Computed values

formula	space group	system	method	result	measured
Au1 Bi1 Te1	No. 15	(001) plane strained biaxially by +2.4%	HSE06 hybrid DFT	calculated lowest direct band-gap energy E_dir 0.807 eV; strain-induced change in total energy 5.951 meV atom⁻¹; mean in-plane stress σ_∥ (positive = tensile) 1.283 GPa	-
B2 N1 P1	-	sheet	GFN1-xTB (tight binding)	calculated lowest direct band-gap energy E_dir 1.751 eV	-
Cs1 Se3	No. 2	-	EV93	calculated lowest direct band-gap energy E_dir 1.084 eV	-
C2H6Cd	No. 14	pressurized to 1 GPa	r2SCAN+D3(BJ)	calculated lowest direct band-gap energy E_dir 4.232 eV	-
N6 Zn1	No. 5	-	r2SCAN0	calculated lowest direct band-gap energy E_dir 6.158 eV	-
C7H10O5	No. 4	pressurized to 1.5 GPa	HSE06+D3(BJ)	calculated lowest direct band-gap energy E_dir 6.350 eV	-
O4 Ru1	No. 121	-	MS-B86bl	calculated lowest direct band-gap energy E_dir 2.996 eV	-
Ca1 Sn2 Te3	No. 164	(0001) plane strained biaxially by +1%	HSE06 hybrid DFT	calculated lowest direct band-gap energy E_dir 0.950 eV; m_h* (harmonic average over directions) 0.154 m_0; strain-induced change in total energy 1.263 meV atom⁻¹; mean in-plane stress σ_∥ (positive = tensile) 0.632 GPa	-
C8H8Br4	No. 14	pressurized to 1 GPa	DD-PBE0	calculated lowest direct band-gap energy E_dir 5.605 eV	-
As2 Ba5 O1 Se1	No. 123	cell parameters taken from Ba5Sb2OSe	HSE06 hybrid DFT	calculated lowest direct band-gap energy E_dir 1.316 eV; isotropic shear modulus μ (Hill approximation) 19.83 GPa; Young's modulus (Voigt–Reuss–Hill average) 48.19 GPa; elastic constant C11 63.04 GPa; elastic constant C12 9.70 GPa; elastic constant C13 14.82 GPa	-
ordered Sr1.5Ca2.5NiS6	No. 155	ε_biax = -2.4% in the (11-20) plane, all other strains zero	HSE06 hybrid DFT	calculated lowest direct band-gap energy E_dir 0.954 eV	-
Cs2 I5 Sc1	No. 123	+0.75% uniaxial strain parallel to [001]	DSH	calculated lowest direct band-gap energy E_dir 4.726 eV	-
C6H4N2Se	No. 14	pressurized to 6 GPa	GW (G0W0@r2SCAN)	calculated lowest direct band-gap energy E_dir 4.742 eV	-
TiSSe	I212121	+2% uniaxial strain along [010], other dimensions held	GW (G0W0@PBE)	calculated lowest direct band-gap energy E_dir 2.666 eV	-
ordered RbTa0.75Nb0.25O3	No. 229	cell parameters taken from K4Ta3NbO12	HSE06 hybrid DFT	calculated lowest direct band-gap energy E_dir 3.335 eV	-
monoclinic SrAl2O4	-	ε_biax = -1.5% in the (100) plane, all other strains zero	HSE06 hybrid DFT	calculated lowest direct band-gap energy E_dir 6.194 eV	unstrained SrAl2O4 (P21): optical gap = 6.5 eV (onset of fundamental absorption in VUV spectra)
orthorhombic Sb2Se3	-	-	HSE06 hybrid DFT	calculated lowest direct band-gap energy E_dir 1.419 eV; median photon energy hν for optical transitions 3.260 eV	smallest direct gap = 1.22 eV
Ga1 S1 Se1 Tl1	No. 156	-	GLLB-SC	calculated lowest direct band-gap energy E_dir 0.807 eV	-
Ca1 Cd2 K2 Te4	No. 12	-	HSE06 hybrid DFT	calculated lowest direct band-gap energy E_dir 2.112 eV	-
kyanite (Al2SiO5)	-	(100) plane strained biaxially by -3.6%	HSEsol	calculated lowest direct band-gap energy E_dir 8.168 eV	unstrained Al2SiO5 (kyanite, P-1): band gap = 9.4 eV (300 K, normal-incidence specular reflectance)
Hg4 Mg3 Se2 Te5	No. 160	-	HSE06 hybrid DFT	calculated lowest direct band-gap energy E_dir 0.570 eV	-
half-Heusler YNiBi	F-43m	+2% biaxial strain in the (001) plane	HSEsol	calculated lowest direct band-gap energy E_dir 0.786 eV	-
Cu1 I1 O2 Sr2	No. 166	-	GW (G0W0@r2SCAN)	calculated lowest direct band-gap energy E_dir 3.754 eV	-
ordered Sn0.2Ge0.4Si0.4	No. 44	-	HSE06 hybrid DFT	calculated lowest direct band-gap energy E_dir 0.595 eV	-